Calculated properties

Calculations on AlF₂HO (I4₁/amd, no. 141) with r²SCAN+rVV10 yield a density of 2.33 g/cm³, an energy above competing phases of 26 meV/atom and a cohesive energy of 5.10 eV/atom. With DFT (r2SCAN), we obtain for PbAl2O4 (Ama2) a formation energy of -2.71 eV per atom. With hybrid DFT (HSE06), we obtain for HAsOBr2 (P-1) a computed band gap of 4.26 eV. Calculations on Cl₃H₅NP (C2/m, no. 12) with r²SCAN+D4 yield a net magnetic moment of 0.00 μB per atom. Calculations on LuWOs2 (Pm-3m) with DFT (r2SCAN) yield a density of 18.59 g/cm³, an energy above competing phases of 303 meV/atom, a cohesive energy of 7.14 eV/atom and a states at Fermi level of 0.80 per eV per atom. Calculations on Nb2Rh6B (P63mc) with DFT (r2SCAN) yield a net magnetic moment of 0.00 μB per atom. Calculations on F₃Mn (P6/m, no. 175) with hybrid DFT (HSE06) yield a narrowing of the HSE06 gap on aligning the spins of 1.16 eV and a HSE06 gap with parallel spins of 2.17 eV. With DFT (PBE), we obtain for GaCrS2 (R-3m) a formation energy of -0.50 eV per atom. With r²SCAN+rVV10, we obtain for AuInTe2 (I-42d) a density of 7.18 g/cm³, an energy above competing phases of 40 meV/atom, a cohesive energy of 3.11 eV/atom and a states at Fermi level of 0.00 per eV per atom. With r²SCAN+U, we obtain for LiNiO₂ (I4₁/a, no. 88) a formation energy of -1.51 eV per atom. Measurements on LiNiO2 (R-3m) find a formation enthalpy of -593.2 kJ/mol (powder, 298 K, high-temperature oxide melt drop solution calorimetry). With r²SCANh, we obtain for Hf₄Lu₃Nb₃O₂₀ (P1̄, no. 2) a volume of 11.5 Å³ per atom. With r²SCAN+rVV10, we obtain for Rb2Se (P-62m) a formation energy of -1.26 eV per atom. Calculations on AgBS₄Si (I4̄, no. 82) with hybrid DFT (HSE06) yield a computed least direct gap of 3.56 eV. Calculations on BaZnMnN2 (P4/nmm) with DFT (r2SCAN) yield a density of 6.50 g/cm³, an energy above competing phases of 159 meV/atom and a cohesive energy of 3.76 eV/atom. With PBEsol+U+V, we obtain for FeSbO4 (I41md) (element: Fe) a mean U by linear response of 6.35 eV, a mean V to the ligands by linear response of 1.16 eV and a d share of the valence-band top by PBEsol+U+V of 11 %. With DFT (r2SCAN), we obtain for B₄HfTa₃ (Pm, no. 6) a net magnetic moment of 0.00 μB per atom. With DFT (r2SCAN), we obtain for FGd₂NO (P3̄m1, no. 164) a volume of 14.6 Å³ per atom. With DFT (PBE), we obtain for mu-Ni₆Ta₇ a volume of 14.6 Å³ per atom. Calculations on Rh3AgZn4 (P4/mmm) with DFT (r2SCAN) yield a computed band gap of 0.00 eV. With r²SCAN+rVV10, we obtain for Tl2LuCl5 (P21/m) a computed band gap of 3.90 eV. Calculations on O₂Si (Imm2, no. 44) with DFT (PBE) yield a computed least direct gap of 5.86 eV. Experimentally, O2Si (P42/mnm) has an optical gap of 8.75 eV (single crystal, 290 K, optical absorption threshold). Calculations on Ac₃BiFe₄O₁₂ (Pm, no. 6) with r²SCAN+U yield a largest atomic moment of 3.92 μB, a magnetisation of 0.00 T and a lead of parallel spins over the best other order of -252 meV per magnetic atom. With r²SCAN+U, we obtain for MnO₄Os (P2₁/c, no. 14) a density of 7.98 g/cm³ and a states at Fermi level of 0.238 per eV per atom. Calculations on B₂BeO₄ (Pm, no. 6) with DFT (r2SCAN) yield a bulk modulus of 175 GPa. Calculations on Ba₂F₆Ni (I4/mmm, no. 139) with DFT (r2SCAN) yield a shear modulus of 34 GPa and a Young's modulus of 88 GPa. With DFT (r2SCAN), we obtain for Al₂CFe₃Mn₃ (R3m, no. 160) a formation energy of -0.11 eV per atom. Calculations on Li2CeO3 (C2/m) with DFT (r2SCAN) yield a net magnetic moment of 0.00 μB per atom. With r²SCAN+rVV10, we obtain for AlCu₃F₁₂K₃ (R3̄m, no. 166) a largest atomic moment of 0.72 μB, a magnetisation of 0.00 T and a lead of parallel spins over the best other order of -50 meV per magnetic atom. Calculations on BCs₃O₃ (Cmcm, no. 63) with DFT (PBE) yield a formation energy of -1.87 eV per atom. Calculations on Cs₂EuF₆K (Fm3̄m, no. 225) with DFT (PBE) yield a net magnetic moment of 0.60 μB per atom. Calculations on PdSeS (Pca21) with hybrid DFT (HSE06) yield a computed least direct gap of 1.21 eV. In experiments on PdSeS (alloy, Pbca), the band gap is 0.65 eV. Calculations on BaCd₂P₂ (I4/mmm, no. 139) with hybrid DFT (HSE06) yield a computed band gap of 0.70 eV. In experiments on BaCd2P2 (P-3m1), the band gap is 1.46 eV (powder, photoluminescence).